With HSE06+D3(BJ), we obtain for triclinic C$_7$H$_3$ClN$_2$O$_2$ (space group P$\bar{1}$) (3 GPa) an electron effective mass of 4.31 mₑ.

Calculations on tetragonal PuNTe (space group P4/nmm) with r2SCAN+D3(BJ) yield an E$_f$ of -1.31 eV per atom.

Calculations on orthorhombic MnPdP (space group Pmmn) (uudd state) with DFT (PBEsol) yield a cell volume per atom of 12.8 Å³/atom.

Calculations on W4Ru5Ag (space group C2/m) with DFT (PBEsol) yield an E$_f$ of 0.14 eV per atom.

Calculations on monoclinic HfZr$_2$PdNi$_3$Sb$_4$ (space group Pm) ((001) biaxial strain, ε = -0.8%) with r2SCAN-L yield an electronic density of states near the Fermi level (within about 0.4 eV) of 0.473 states/eV per atom.

With PBEsol+SOC, we obtain for UB12 (space group Fm-3m) an electronic density of states near the Fermi level (within about 0.4 eV) of 0.332 states/eV per atom.

With PBEsol+D3(BJ), we obtain for Ca2Al2Te5 (space group P-3m1) (+1.6% biaxial strain in the (0001) plane) an energy difference ΔE with respect to the unstrained lattice of 3.117 meV/atom and a mean in-plane stress (negative in compression) of 1.069 GPa.

In experiments on N2 (Pa-3), the optical gap is 8.5 eV (film, 6 K, VUV absorption). With GW (G0W0@HSE06), we obtain for rhombohedral N (space group R$\bar{3}$c) a theoretical smallest valence-to-conduction band gap at the same k-point of 14.08 eV.

Experimentally, LaFeO3 (Pnma) has a formation enthalpy of -1351 kJ/mol (compiled experimental thermochemistry). Calculations on rhombohedral LaFeO$_3$ (space group R$\bar{3}$c) with r2SCAN meta-GGA (remark: doubtful) yield an E$_f$ of -2.76 eV per atom.

Experimentally, unstrained TiCo3 (Pm-3m) has a volume of 11.80 Å³/atom (diffraction). Calculations on L12 TiCo3 (space group Pm-3m) (+1.5% uniaxial strain along [111]) with r2SCAN meta-GGA (remark: doubtful) yield a cell volume per atom of 11.6 Å³/atom.

Experiment gives BN (F-43m) a band gap of 6.27 eV (β, indirect). With WC, we obtain for cubic BN (space group F$\bar{4}$3m) a theoretical band gap E$_g$ of 4.37 eV.

With r2SCAN meta-GGA, we obtain for trigonal Ga$_3$B$_3$As$_4$Sb$_2$ (space group P3m1) ((0001) biaxial strain, ε = -1.2%) an energy difference ΔE with respect to the unstrained lattice of 3.530 meV/atom and a mean in-plane stress (negative in compression) of -2.410 GPa.

When Nb (Im-3m) is measured, the volume is 18.07 Å³/atom (diffraction). With AM05, we obtain for hcp Nb (space group P6$_3$/mmc) a cell volume per atom of 18.1 Å³/atom.

Calculations on monoclinic CoPd$_3$Au$_2$Sn$_8$ (space group Pm) with GAM (remark: doubtful: it includes the strain energy of another functional's geometry) yield an E$_f$ of -0.13 eV per atom.

With N12, we obtain for monoclinic Ru$_4$NiSi$_5$ (space group C2/m) a cell volume per atom of 12.3 Å³/atom.

With DD-r2SCANH, we obtain for InSnO3 (space group P-31m) a theoretical band gap E$_g$ of 3.05 eV.

Calculations on gamma-TeO$_2$ (under uniaxial strain of +2% in the [001] direction) with DFT (PBEsol) yield a harmonic mean of the directional hole effective masses of 3.530 mₑ, a median photon energy of the optical transitions of 5.939 eV, an energy difference ΔE with respect to the unstrained lattice of 0.515 meV/atom and an axial stress under uniaxial loading (tensile positive) of 0.712 GPa.

Calculations on CdMnO3 (space group I4/mcm) with TPSS (remark: not the ground state) yield a maximum local spin moment of 2.640 μB.

With BEEF-vdW, we obtain for MgPbSnTe3 (space group P3m1) (remark: doubtful: the gap is so narrow that the bands may be inverted) an electron effective mass of 0.23 mₑ.

With PET-OMat-S (machine-learned potential), we obtain for tetragonal Ti$_3$Ag$_2$ (space group I4/mmm) an elastic constant C$_{44}$ of 72.38 GPa, a Poisson's ratio (Voigt–Reuss–Hill average) of 0.362, a polycrystalline P-wave velocity of 4.574 km s⁻¹, an isotropic aggregate V$_S$ of 2.129 km s⁻¹ and a θ$_D$ from elastic constants of 276.4 K.

As measured, Ba2P2O7 (Pnma) has a volume of 16.33 Å³/atom (298 K, diffraction). Calculations on monoclinic Ba$_2$P$_2$O$_7$ (space group C2/m) with DFT (PBEsol) yield a cell volume per atom of 16.5 Å³/atom.

With r2SCAN meta-GGA, we obtain for orthorhombic TaTiRu$_2$ (space group Pmma) ((010) biaxial strain, ε = +1.5%) a cell volume per atom of 15.7 Å³/atom.

As measured, SiO2 (amorphous) has an electron mass of 0.5 m_e (film, tunnelling effective mass, thermally grown thin oxide, Fowler-Nordheim tunnelling). With SCAN+rVV10, we obtain for monoclinic SiO$_2$ (space group Cc) an electron effective mass of 0.57 mₑ.

In experiments on unstrained Mn3P (I-4), the volume is 12.13 Å³/atom (diffraction). Calculations on tetragonal Mn$_3$P (space group I$\bar{4}$) (under uniaxial strain of -0.8% in the [001] direction) with SevenNet-l3i5 (machine-learned potential) yield a cell volume per atom of 10.9 Å³/atom.